Simulation summary

When CsNaPRb (F-43m, no. 216) is calculated with r²SCAN+rVV10, the theoretical smallest valence-to-conduction band separation at the same k-point is 1.56 eV. When Li2CuO2 (lithium cuprate) (C2/c, no. 15) is calculated with r²SCAN, the V/N is 9 A^3/atom. In experiments on Li2CuO2 (Immm), the volume is 9.85 Å³/atom (diffraction). We ran r²SCAN on Sn(SeO3)2 (tin(IV) selenite) (P21/c, no. 14) and found that its ΔHf is -1.1 eV/atom. We ran optB86b-vdW on Ta3AsSe5 (Cm) and found that its magnetic moment is 0.0 μB per atom. When CoF3 (C2/m) is calculated with r²SCAN+U, the ρ_calc is 3.79 g/cc and the ΔE vs. competing phases is 7 meV per atom. In the lab, CoF3 (hexagonal, R-3c) shows a density of 3.88 g/cm³. When HgPd2Te3 (P-3m1, no. 164) is calculated with r²SCAN+rVV10, the shear modulus μ is 19 GPa and the Young's modulus is 52 GPa. We ran r²SCAN on Ga2La2Zn15 (R-3m, no. 166) and found that its ρ_calc is 7.43 g/cc, its E_coh is 2.17 eV/atom and its density of states at the Fermi level is 0.21 per eV per atom. We ran GGA-PBEsol on Cu2EuGe2 (I4/mmm, no. 139) and found that its energy to promote an f electron to empty band states (Hubbard-I limit) is 0.2 eV. When Fe2Co4AlSi (P4/mmm) is calculated with r²SCAN, the ΔHf is -0.4 eV/atom. We ran r²SCAN+U on CrF6PtRb (F-43m, no. 216) and found that its magnetic moment is 0.6 μB per atom. We ran r²SCAN on Cd3MnS4 (P3m1) and found that its V/N is 24 A^3/atom. When Ni(OH)3·H2O (Pc, no. 7) is calculated with r²SCAN+U+rVV10, the largest local moment is 1.06 Bohr magnetons, the saturation magnetic polarisation Js is 0.18 T and the E(lowest non-FM order) − E(FM) is 3 meV per magnetic atom. We ran r²SCAN on HgLi2S2 (P-4m2, no. 115) and found that its ΔHf is -1.0 eV/atom. We ran GGA-PBE on TbCoO3 (Pnma) and found that its shear modulus μ is 91.3 GPa and its Young's modulus is 237 GPa. When NbOF3 (niobium oxytrifluoride) (I4, no. 79) is calculated with r²SCAN+rVV10, the ρ_calc is 4.11 g/cc, the ΔE vs. competing phases is 37 meV per atom and the E_coh is 5.71 eV/atom. We ran r²SCAN on Ga4Hf3Ti2 (P63/mcm, no. 193) and found that its ρ_calc is 9.48 g/cc, its ΔE vs. competing phases is 55 meV per atom, its E_coh is 4.94 eV/atom and its density of states at the Fermi level is 0.68 per eV per atom.